First-principles data

1. MgCuAgSc [#216]: HSE atomic volume 17.9 Å3/atom
2. ZnMgTi2La4N2 [#139]: r²SCAN atomic volume 23.1 Å3/atom
3. ZnCuAuHf [#216]: GGA-PBEsol atomic volume 15.7 Å3/atom
4. MoZrSe2Te2 [#187]: rVV10 atomic volume 25.7 Å3/atom
5. ZrCa6Se8 [#225], pressure: 1 GPa: PET-OMat-S+D3(BJ) (machine-learned potential) atomic volume 25.8 Å3/atom
6. TiAsPO6F2 [#156]: rVV10 atomic volume 13.6 Å3/atom
7. lead niobate [#12]: GGA-PBEsol atomic volume 14.7 Å3/atom; vs lab value: PbNb2O6 (R3m): volume 13.62 Å³/atom (diffraction)
8. solid hydrogen peroxide (HO): rVV10 atomic volume 7.6 Å3/atom; vs lab value: volume 8.24 Å³/atom (diffraction)
9. Al4As2PSb [#82]: AM05 atomic volume 23.8 Å3/atom
10. CdRbK3As2 [#160]: r²SCAN atomic volume 39.6 Å3/atom
11. TiPd2 [I4/mmm], +2% uniaxial strain along [100]: LAK atomic volume 16.1 Å3/atom
12. ThSrBr6 [#12]: PET-MAD-S 1.6+D3(BJ) (machine-learned potential) atomic volume 37.8 Å3/atom
13. BiSbSe2Te [#11], pressure: 2 GPa: BEEF-vdW atomic volume 30.1 Å3/atom
14. ZrHf2Sc9 [#71]: MACE-MPA-0 (machine-learned potential) atomic volume 23.6 Å3/atom
15. Pb2Cs2STe2 [#12]: TPSS atomic volume 46.1 Å3/atom
16. scheelite-type lutetium vanadate: PET-MAD-S 1.6 (machine-learned potential) atomic volume 11.3 Å3/atom; vs lab value: LuVO4 (I41/amd): volume 12.80 Å³/atom (298 K, diffraction)
17. RhZr2 [I4/mcm]: MS-PBEl atomic volume 19.9 Å3/atom
18. Cs2KPdCl5F [Cm]: SevenNet-l3i5 (machine-learned potential) atomic volume 30.3 Å3/atom
19. HfCu2MgTe4 [#121]: PET-MAD-S 1.6 (machine-learned potential) atomic volume 29.8 Å3/atom
20. wurtzite CdS [P63mc], +0.5% biaxial strain in the (11-20) plane: LDA atomic volume 24.2 Å3/atom; vs lab value: unstrained CdS (P63mc): volume 25.12 Å³/atom (diffraction)
21. disodium carbonate [#193]: HSE atomic volume 11.0 Å3/atom; vs lab value: Na2CO3 (C2/m): volume 11.52 Å³/atom (diffraction)
22. Rb2SeBr4 [#139]: optB88-vdW atomic volume 36.8 Å3/atom
23. GaNi2Y2 [#71], biaxially strained by +0.75% in the (001) plane: LDA atomic volume 17.2 Å3/atom
24. Zn2Mg2STeSe2 [#25]: r²SCAN atomic volume 25.1 Å3/atom
25. Hf4CN3 [#65]: AM05 atomic volume 11.5 Å3/atom
26. La6N4TeS [#12]: GGA-PBEsol atomic volume 21.1 Å3/atom
27. Ba2As [Fm-3m]: PET-OMAD-S (machine-learned potential) atomic volume 38.7 Å3/atom; vs lab value: Ba2As (I4/mmm): volume 38.07 Å³/atom (diffraction)
28. Tl2ZnMgF6 [#225]: LDA atomic volume 12.9 Å3/atom
29. Pt2NbTa [#12], biaxially strained by +0.8% in the (001) plane: BEEF-vdW atomic volume 16.8 Å3/atom
30. SrRa3O4 [#65]: GGA-PBEsol atomic volume 21.3 Å3/atom
31. NbW3 [#63]: GGA-PBEsol atomic volume 16.1 Å3/atom
32. SnCu4SiS6 [#8]: r²SCAN atomic volume 18.7 Å3/atom